formula, space group, case, theory, result, lab value
TiMoH, Cm, "-3% uniaxial strain along [001], other dimensions held", GGA-PBE, density of states within about 0.2 eV of the Fermi level 0.691 states/eV per atom; mean Fermi velocity 3.726 10⁵ m/s, -
trigonal Cd8S7Se, "P3m1, No. 156", -, HSE06@PBE, calculated smallest direct gap 1.485 eV, -
B2 cobalt aluminide, -, under 10 GPa, EAM (force field), volume 12.3 Å³ per atom, -
Si4GeCSn2, Cm, +0.75% biaxial strain in the (001) plane, TPSS, "density of states within about 0.2 eV of the Fermi level 0.114 states/eV per atom; energy relative to the unstrained cell 1.068 meV/atom; mean in-plane stress, positive in tension 1.086 GPa", -
cubic BST50 (BaSrTi2O6), "Fm-3m, No. 225", -, GGA-PBEsol, lattice constant a 7.885 Å; density 5.646 g/cm³; mean distance to the nearest neighbour 2.135 Å; shortest distance from Sr to its first shell of neighbours 2.788 Å; longest distance from Sr to its first shell of neighbours 2.788 Å, -
monoclinic Zr3CN2, "C2/m, No. 12", ordered C2/m structure with 50% unlike-atom pairs, optB88-vdW, density of states within about 0.4 eV of the Fermi level 0.282 states/eV per atom, -
Sc2SeTe2, -, nanosheet, HSE06 hybrid DFT, calculated smallest direct gap 1.682 eV, -
tetragonal BiInO2S, "I4mm, No. 107", -, SevenNet-0 (machine-learned potential), volume 16.7 Å³ per atom, -
hexagonal La8Te, "P-62m, No. 189", -, DFT-LDA, density of states within about 0.2 eV of the Fermi level 1.389 states/eV per atom, -
tetragonal hafnium dioxide (HfO2), "P42/nmc, No. 137", applied [001]–[100] shear of +4.5%, GGA-PBEsol, mean electronic relative permittivity 5.117, unstrained HfO2 (phase not stated): electronic permittivity = 4 (refractive index squared)
monoclinic Ga2Al2As3Sb, "Pm, No. 6", keeping the Ga2Al2P3Sb lattice, GGA-PBEsol, lowest optical phonon at the zone centre (negative if imaginary) 46.03 cm⁻¹, -
hexagonal hafnium disulphide (HfS2), "P63mc, No. 186", -, HSE06@PBE, calculated smallest direct gap 2.910 eV, -
hexagonal barium sulphide (BaS), "P63/mmc, No. 194", NiAs-type before relaxation, r2SCAN meta-GGA, volume 33.3 Å³ per atom, BaS (Fm-3m): volume = 32.58 Å³/atom (diffraction)
SiSe2, P3221, -, MACE-MPA-0 (machine-learned potential), volume 26.3 Å³ per atom, SiSe2 (Ibam): volume = 28.28 Å³/atom (diffraction)
Cr3ZrCN3, P3m1, -, GGA-PBE, density of states within about 0.2 eV of the Fermi level 0.628 states/eV per atom; spin polarisation near the Fermi level -18.01 %; largest spin moment on one atom 0.400 μB, -
orthorhombic TaZrTi2O8, "Cmm2, No. 35", -, GGA-PBEsol, volume 11.4 Å³ per atom, -